formula  symmetry  case  method  calculated band gap [eV]  measured
SrSe3  Pc, monoclinic  -  MS-PBEl  1.00  -
α-quartz germanium(IV) oxide  -  +3% biaxial strain in the (0001) plane, other dimensions held  HSE06  5.33  unstrained GeO2 (hexagonal, quartz type, P3121): band gap = 6.6 eV
InGa5P6  R3  -  r2SCAN  1.62  -
Zr2PdSb3  P-4m2, tetragonal  -1.5% biaxial strain in the (001) plane  MS-B86bl  0.00  -
CdZn5O6  Pmm2, orthorhombic  -  HSE06  2.00  -
Pb3GeSe4  P4/mmm  on the lattice of Pb3SnSe4  MS-B86bl  0.41  -
germanium ditelluride  P42/mnm, tetragonal  -  HSE06  0.00  GeTe2 (phase not stated): optical gap = 0.84 eV (film, annealed at 60 °C, partly crystallised, Tauc plot)
HfZrSnSe5Te  Cm  -  HSE06+D3(BJ)  0.43  -
CaLaPd6Au4  Immm, orthorhombic  -  HSE06  0.00  -
CsTlO2  R-3m, rhombohedral  -2.25% biaxial strain in the (0001) plane, other dimensions held  M05  3.62  -
TaMoN2  P321, trigonal  -  PBEsol  0.00  -
MgY2Au  P4/mmm, tetragonal  -  HISS  0.00  -
Pb2SiGe2  Cm  -  HSE06  0.00  -
CsRbBr2  R-3m  at 3 GPa  PBEsol  4.64  -
CuZnHgBS4  I-4  -  BEEF-vdW  0.59  -
wurtzstannite copper zinc tin selenide  -  -  LAK  0.26  Cu2ZnSnSe4 (tetragonal, I-4): band gap = 1.0 eV
kesterite Ag2ZnSiS4  -  +1.6% uniaxial strain along [110], other dimensions held  HISS  3.37  unstrained Ag2ZnSiS4 (Pc): optical gap = 3.28 eV (at an unstated temperature, by diffuse reflectance spectroscopy)
Na2HfZr3N6  Cm, monoclinic  -  optB88-vdW  1.88  -
In4AlP4Sb  Imm2, orthorhombic  -  PBEsol  0.28  -
RbClF  I4/mmm  on the lattice of KClF  B1WC  4.60  -
AuRh  P-6m2, hexagonal  -  HISS  0.00  -
Mg2CdZn2S5  I-4m2, tetragonal  -1.5% biaxial strain in the (001) plane  LDA  2.00  -
Ca2CuIn  P4/mmm  on the lattice of Ca2AgIn  PBEsol  0.00  -
Al3NP2  P-4m2, tetragonal  +3% uniaxial strain along [001]  r²SCANh  1.02  -